Formula	Symmetry	System	Functional	Remark	Result	experiment
AlGaO3	Cm	+1% isotropic strain within the (100) plane	GGA-PBE	-	energy relative to the unstrained cell 1.547 meV/atom; mean in-plane stress, positive in tension 2.539 GPa	-
TiV2	Fd-3m	-	TPSS	-	density of states within about 0.2 eV of the Fermi level 2.641 states/eV per atom	-
MgSSeZn	Pmm2	uniaxial strain ∥ [001]: +2%	GGA-PBE	without LO-TO splitting	top optical phonon 324 cm-1	-
Co2Ge2NiPtSi2	I4mm	-	r2SCAN+rVV10	doubtful: it includes the strain energy of another functional's geometry	energy relative to the Pmm2 order 15.82 meV/atom	-
HfO4W	Pmn2_1	-	GGA-PBE	-	volume 12 Å³/atom	-
AgBiCl4	C2/m	-	PBE+D3(BJ)	-	mean distance from the Bi site to its 4 nearest neighbours 2.731 Å	-
BaSrMn2O6	P-6m2	spins alternating (0001) planes	GGA-PBE	-	lattice constant a 5.660 Å; lattice constant c 4.805 Å; density 5.366 g/cm³; mean distance to the nearest neighbour 2.095 Å	-
C2SiTaTi2	P6_3mc	+2.25% isotropic strain within the (0001) plane	MACE-MPA-0 (machine-learned potential)	-	energy relative to the unstrained cell 13.91 meV/atom; mean in-plane stress, positive in tension 7.786 GPa	-
Si2TiZr	Pmc2_1	-	DFT-LDA	-	density of states within about 0.2 eV of the Fermi level 0.295 states/eV per atom	-
CoMnSn2	Fm-3m	-	LAK	not the ground state	density of states within about 0.2 eV of the Fermi level 1.035 states/eV per atom; mean Fermi velocity 2.678 10⁵ m/s; spin polarisation near the Fermi level -57.40 %; largest spin moment on one atom 3.520 μB	-
Ga2Al3Sb5	Cm	-4.5% biaxial strain in the (001) plane	PET-OMat-S (machine-learned potential)	-	energy relative to the unstrained cell 35.63 meV/atom; mean in-plane stress, positive in tension -4.278 GPa	-
Hf2O8TiZr	P-42m	-1.5% isotropic strain within the (001) plane	PET-OMat-S (machine-learned potential)	-	energy relative to the unstrained cell 6.390 meV/atom; mean in-plane stress, positive in tension -6.196 GPa	-
S3Se5Sn4	Cm	-2% isotropic strain within the (100) plane	HSEsol	-	calculated band gap 1.1 eV	-
GaAl2PAs2	I-4m2	-	DFT-LDA	-	calculated band gap 1.3 eV	-
Cu2CoSnSe4	Fmm2	+1.5% uniaxial strain along [001]	DFT-LDA	-	density of states within about 0.4 eV of the Fermi level 0.549 states/eV per atom; largest spin moment on one atom 1.731 μB	-
Bi2GeTe4	-	nanosheet, +3% in-plane biaxial strain	GGA-PBEsol	doubtful	ionization energy 5.4 eV	-
epsilon-Ag3Sn	-	+1.6% isotropic strain within the (010) plane	GGA-PBE	-	volume 20 Å³/atom	unstrained Ag3Sn (Pmmn): volume = 18.49 Å³/atom (diffraction)
ZrPtS4	P2/m	-	r2SCAN+D3(BJ)	-	volume 21 Å³/atom	-
Al4CoNi2Rh	Pmmm	-	SCAN	-	density of states within about 0.2 eV of the Fermi level 0.481 states/eV per atom	-
Cu2NiO4	Imma	ε_biax = -1.5% in the (001) plane, all other strains zero	GGA-PBE	-	mean distance to the nearest neighbour 1.914 Å; shortest distance from O to its first shell of neighbours 1.903 Å; longest distance from O to its first shell of neighbours 1.959 Å	-
VNbCN	P4/mmm	+1.2% biaxial strain in the (001) plane	GGA-PBEsol	-	strain normal to the (001) plane -0.509 %	-
Ni2PtSi4Zr	Pm	-	GGA-PBEsol	-	energy of formation -0.5 eV/atom	-
PbHfO2S	P4/mmm	at 3 GPa	GGA-PBE	without LO-TO splitting	top optical phonon 482 cm-1	-
O2Si	I4_1/amd	-	PBE+D3	-	calculated band gap 5.7 eV	O2Si (phase not stated): band gap = 9.0 eV (300 K)
Re2SSe7W2	Pm	uniaxial strain ∥ [100]: +1.2%	r2SCAN+D3(BJ)	-	density of states within about 0.4 eV of the Fermi level 0.361 states/eV per atom; energy relative to the unstrained cell 1.137 meV/atom; uniaxial stress, positive in tension 1.665 GPa	-
Hg4S3Se	P3m1	-	Stillinger-Weber (force field)	-	elastic constant C44 20.44 GPa; Poisson's ratio (Hill average) 0.341; longitudinal speed of sound in a polycrystal 3.461 km/s; transverse speed of sound in a polycrystal 1.699 km/s; elastic Debye temperature 192.2 K	-
ZnGeN2	P-6m2	-	DFT-LDA	-	density of states within about 0.2 eV of the Fermi level 0.386 states/eV per atom; mean Fermi velocity 3.290 10⁵ m/s	-
AgBr6Cs2P	P4/mmm	-	SevenNet-l3i5 (machine-learned potential)	-	energy of formation -1.0 eV/atom	-
SSe7W4	P3m1	ε_biax = +2.4% in the (0001) plane, all other strains zero	GGA-PBE	-	calculated band gap 0.5 eV	-
PtS3SeSn	P3m1	ε_biax = -2.4% in the (0001) plane, all other strains zero	HSE06 hybrid DFT	-	calculated band gap 1.3 eV	-
CdTe2Zn	Pmn2_1	-	WC	-	volume 31 Å³/atom	-
Ag	-	uniaxial strain ∥ [110]: +3.6%	GGA-PBE	doubtful	energy relative to the unstrained cell 4.736 meV/atom	-